Simulation summary

DFT (LDA) predicts that a neutral vacancy (v_C) (site 1 of 2) in graphite (C) (space group P63/mmc) (under +3% of biaxial strain in the (0001) plane, 48-atom cell) (remark: doubtful: the moment doesn't fit the electron count, so bands are partly filled on this k-mesh) has a net spin magnetic moment per cell of 2.412 Bohr magnetons and a maximum spin magnetic moment on a single atom of 0.195 Bohr magnetons.
MACE-MPA-0 (machine-learned potential) gives a (110) slab of CoCu2 (space group Fm-3m) (5.9 Å film) a surface energy σ of 1.0 J m⁻².
DFT-PBE gives a (11-20) slab of PtSeTe (space group P3m1) (9.8 Å film) a mean NN distance of 2.529 Å, a distance between the top and bottom atomic planes of the slab of 8.079 Å and a closest atom–atom distance of 2.428 Å.
As measured, SnS1.25Se0.75 (alloy, P-3m1) has an optical gap of 1.71 eV (300 K, piezoreflectance). HSE06@PBE gives Sn4S5Se3 (space group Cm) a computed band gap E_g of 1.2 eV.
DFT-PBEsol gives MnP-type NiGe (remark: doubtful: it includes the strain energy of another functional's geometry) an E_f of -0.4 eV/atom.
Experiment gives bulk Ga0.5In0.5P (alloy, F-43m) a band gap of 1.85 eV (direct). HSE06@PBE gives a (11-20) slab of InGaP2 (space group P3m1) (8.0 Å film) a computed min. direct gap of 2.439 eV.
As measured, Ta2O5 (phase not stated) has a band gap of 4.0 eV (n-type). HSE06@PBE gives Ta2O5 (space group Pmmn) a computed band gap E_g of 4.1 eV.
PET-OMAD-S (machine-learned potential) predicts that a Mo-on-Zr substitution (Mo_Zr) in HfZrC2 (space group R-3m) (under +1% of biaxial strain in the (0001) plane ({111} on the underlying cubic axes), 1 in 8) has a substitution energy E_sub of 1.8 eV.